We ran r2SCAN+SOC on tetragonal RuCuAl4 (space group No. 97) and found that its electronic DOS in a window of about ±0.2 eV centered on the Fermi energy is 0.461 states/eV per atom.

We ran DFT-PBEsol on the (001) surface of orthorhombic PtSn4 (space group No. 68) (film thickness 6.4 Å) and found that its electronic DOS in a window of about ±0.2 eV centered on the Fermi energy is 0.461 states/eV per atom.

We ran DFT (LDA) on the (110) surface of WMoN2 (space group Pmm2) (7.0 Å film) and found that its electronic DOS in a window of about ±0.2 eV centered on the Fermi energy is 0.602 states/eV per atom.

When the (110) surface of CsCl-type MgAu (film thickness 6.9 Å) is calculated with DFT-PBEsol, the electronic DOS in a window of about ±0.2 eV centered on the Fermi energy is 0.367 states/eV per atom.

We ran DFT-PBEsol on the (001) surface of FeB-type YNi (film thickness 8.2 Å) and found that its electronic DOS in a window of about ±0.2 eV centered on the Fermi energy is 0.761 states/eV per atom.

We ran DFT-PBEsol on the (001) surface of B20 PtAl (space group P213) (9.7 Å film) and found that its electronic DOS in a window of about ±0.2 eV centered on the Fermi energy is 0.294 states/eV per atom.

When rhombohedral Sc2CO (space group No. 166) is calculated with DFT-PBEsol, the electronic DOS in a window of about ±0.2 eV centered on the Fermi energy is 0.092 states/eV per atom.

When the (110) surface of Mo (space group Im-3m) (11.0 Å film) is calculated with optB88-vdW, the electronic DOS in a window of about ±0.2 eV centered on the Fermi energy is 0.842 states/eV per atom.

When a film, in (001) orientation, of NiGe (nickel germanide) (around 9 Å in thickness) is calculated with DFT-PBEsol (remark: doubtful), the electronic DOS in a window of about ±0.2 eV centered on the Fermi energy is 0.487 states/eV per atom.

We ran DFT-PBEsol on the (110) surface of tetragonal ordered Zr0.5Ti0.5S (space group No. 99) (film thickness 4.9 Å) and found that its electronic DOS in a window of about ±0.2 eV centered on the Fermi energy is 0.670 states/eV per atom.

We ran DFT-r2SCAN on monoclinic W2MoGeSi5 (space group No. 8) and found that its electronic DOS in a window of about ±0.2 eV centered on the Fermi energy is 0.076 states/eV per atom.

We ran DFT (LDA) on a film, in (111) orientation, of LiAu3 (about 9 Å thick, with aluminum in place of the outermost gold) and found that its electronic DOS in a window of about ±0.2 eV centered on the Fermi energy is 0.371 states/eV per atom.

We ran DFT-PBE on the (110) surface of CsCl-type SiCo (space group Pm-3m) (13.8 Å film) and found that its electronic DOS in a window of about ±0.2 eV centered on the Fermi energy is 0.604 states/eV per atom, its spin polarisation near the Fermi level is -19.29 % and its max. atomic spin moment ms is 0.676 μB.

We ran rev-vdW-DF2 on a two-dimensional crystal of tetragonal FeS (ferrous sulfide) (space group No. 129) (1 layer thick) and found that its electronic DOS in a window of about ±0.2 eV centered on the Fermi energy is 0.512 states/eV per atom.

We ran DFT-PBE on the (010) surface of orthorhombic Ni2CuAl3 (space group No. 65) (film thickness 12.3 Å) and found that its electronic DOS in a window of about ±0.2 eV centered on the Fermi energy is 0.365 states/eV per atom.

We ran DFT-r2SCAN on the (11-20) surface of hexagonal VMoN2 (space group No. 187) (film thickness 5.6 Å) and found that its electronic DOS in a window of about ±0.2 eV centered on the Fermi energy is 0.588 states/eV per atom.

When a two-dimensional crystal of 1T-titanium diselenide (1 layer thick) is calculated with DFT-r2SCAN, the electronic DOS in a window of about ±0.2 eV centered on the Fermi energy is 0.249 states/eV per atom.

We ran PBE+D3 on the (100) surface of β-AgMgSb (space group P4/nmm) (8.9 Å film) and found that its electronic DOS in a window of about ±0.2 eV centered on the Fermi energy is 0.172 states/eV per atom.

We ran PBE+D3(BJ) on VOCl (space group Pmmn) and found that its electronic DOS in a window of about ±0.2 eV centered on the Fermi energy is 0.746 states/eV per atom, its spin polarisation near the Fermi level is 100 % and its max. atomic spin moment ms is 1.879 μB. Experiment gives VOCl (Pmmn) an ordered moment of 1.3 μB (for V, 2 K, neutron powder diffraction).

We ran DFT-PBEsol on tetragonal BaCu2As2 (space group No. 139) and found that its electronic DOS in a window of about ±0.2 eV centered on the Fermi energy is 0.442 states/eV per atom.

We ran DFT (LDA) on a film, in (100) orientation, of CaBGeP (thickness ≈ 8 Å, indices referred to the ordered cell) and found that its electronic DOS in a window of about ±0.2 eV centered on the Fermi energy is 0.268 states/eV per atom.

When a (100) film of Zr4PtZn (about 11 Å thick ({001} on the underlying tetragonal axes), with Hf for the outermost Zr) is calculated with DFT-PBEsol, the electronic DOS in a window of about ±0.2 eV centered on the Fermi energy is 1.194 states/eV per atom.

We ran DFT-PBEsol on the (11-20) surface of rhombohedral TiHfCN (space group No. 160) (film thickness 9.4 Å) and found that its electronic DOS in a window of about ±0.2 eV centered on the Fermi energy is 0.393 states/eV per atom.

We ran PBEsol+D3 on GeSiCSn (space group P3m1) and found that its electronic DOS in a window of about ±0.2 eV centered on the Fermi energy is 0.070 states/eV per atom.

When the (0001) surface of hcp metallic lead (film thickness 14.6 Å) is calculated with DFT-PBEsol, the electronic DOS in a window of about ±0.2 eV centered on the Fermi energy is 0.669 states/eV per atom.

When a film, in (100) orientation, of ordered W0.5Mo0.5GeSi (approximately 8 Å thick, indexed in the ordered unit cell, with Hf on the outermost Ge sites) is calculated with DFT (LDA), the electronic DOS in a window of about ±0.2 eV centered on the Fermi energy is 0.649 states/eV per atom.

When the (100) surface of BaRhAgAs2 (space group I-4m2) (4.4 Å film) is calculated with DFT-PBE, the electronic DOS in a window of about ±0.2 eV centered on the Fermi energy is 0.482 states/eV per atom.

We ran DFT (LDA) on the (100) surface of orthorhombic TiNbO4 (space group No. 65) (film thickness 6.6 Å) and found that its electronic DOS in a window of about ±0.2 eV centered on the Fermi energy is 0.457 states/eV per atom.

We ran DFT-PBE on the (11-20) surface of trigonal TiMoC (space group No. 156) (film thickness 7.5 Å) and found that its electronic DOS in a window of about ±0.2 eV centered on the Fermi energy is 0.762 states/eV per atom.

When orthorhombic ordered Mg0.5Zn0.5 (space group No. 59) is calculated with DFT-PBEsol, the electronic DOS in a window of about ±0.2 eV centered on the Fermi energy is 0.280 states/eV per atom and the average Fermi velocity is 10.20 10⁵ m/s.

When the (110) surface of Al (space group Fm-3m) (8.5 Å film) is calculated with vdW-DF-cx, the electronic DOS in a window of about ±0.2 eV centered on the Fermi energy is 0.551 states/eV per atom.

We ran DFT-PBEsol on CrB-type YbSi (remark: doubtful) and found that its electronic DOS in a window of about ±0.2 eV centered on the Fermi energy is 0.399 states/eV per atom and its average Fermi velocity is 3.843 10⁵ m/s.